ThCr2Si2-type BaRu2As2 (I4/mmm): calculated and measured properties

Resistivity at 300 K. Experiment gives 170 μΩ cm (polycrystal, 310 K, DC four-probe). Calculations give 26.09 μΩ cm with PBEsol and 28.56 μΩ cm with r2SCAN.

Band gap. In the lab it is 0 eV (a metal, no gap). Calculations give 0.00 eV with LDA, 0.00 eV with PBEsol, 0.00 eV with PBEsol+DMFT, 0.00 eV with vdW-DF, 0.00 eV with rSCAN, 0.00 eV with optB86b-vdW, 0.00 eV with rev-vdW-DF2, 0.00 eV with r2SCAN, 0.00 eV with AM05, 0.00 eV with LDA (VWN), 0.00 eV with PBE, 0.00 eV with mBEEF, 0.00 eV with HSE06 and 0.00 eV with revPBE.

Lattice constant a. In the lab it is 4.152 Å (ThCr2Si2-type tetragonal, 300 K, powder XRD). Calculations give 4.164 Å with r2SCAN, 4.195 Å with PBE and 4.145 Å with PBEsol.